DFT results

With MACE-MPA-0 (machine-learned potential), we obtain for NaSrSb (P6₃/mmc) a volume of 31.4 Å³ per atom. With HSE06, we obtain for chalcopyrite AgAlTe₂ (+1.5% biaxial strain in the (100) plane) a volume of 31.1 Å³ per atom. Experiment gives unstrained AgAlTe2 (I-42d) a volume of 29.31 Å³/atom (diffraction). Calculations on C₁₀H₁₀Cl₂HgN₆O₂ (P1̄) (at 1.5 GPa) with r²SCAN+rVV10 yield a volume of 10.0 Å³ per atom. In experiments on C10H10Cl2HgN6O2 (P-1) at ambient pressure, the volume is 11.54 Å³/atom (298 K, diffraction). With PBEsol, we obtain for VFe₅S₈ (Pm) a volume of 14.9 Å³ per atom. With LDA, we obtain for CsCl-type NiHf a volume of 15.0 Å³ per atom. Calculations on ZrTa₄Mo (Amm2) (+1.5% biaxial strain in the (010) plane) with CHGNet 0.3.0 (machine-learned potential) yield a volume of 18.7 Å³ per atom. With r²SCAN+D3(BJ)-ATM, we obtain for monoclinic Cu₂SiS₃ (+1.5% biaxial strain in the (001) plane) a volume of 17.5 Å³ per atom. With r2SCAN, we obtain for PbGeSi (P3̄m1) (-2.4% biaxial strain in the (0001) plane) a volume of 26.5 Å³ per atom. With PET-OMAD-S (machine-learned potential), we obtain for PbCdSn2Te4 (P2/m) a volume of 30.6 Å³ per atom. With MACE-MPA-0 (machine-learned potential), we obtain for Pb₂HgZnS₄ (R3m) a volume of 29.0 Å³ per atom. With r2SCAN, we obtain for Au₂Cu (Fmmm) (I4mm order) a volume of 15.6 Å³ per atom. With MACE-MPA-0 (machine-learned potential), we obtain for FeIrO₄ (I4₁md) a volume of 11.0 Å³ per atom. Calculations on MoPd₃ (R3̄m) with PBEsol yield a volume of 14.7 Å³ per atom. Calculations on Sc2Pd3Ag (P4mm) (-1% biaxial strain in the (001) plane) with MACE-MPA-0 (machine-learned potential) yield a volume of 17.6 Å³ per atom. Calculations on Ti₄GaC₂O (P6̄m2) with r2SCAN yield a volume of 11.7 Å³ per atom. Calculations on Hf₄Pt₂In₅ (P2/m) with PBEsol yield a volume of 20.5 Å³ per atom.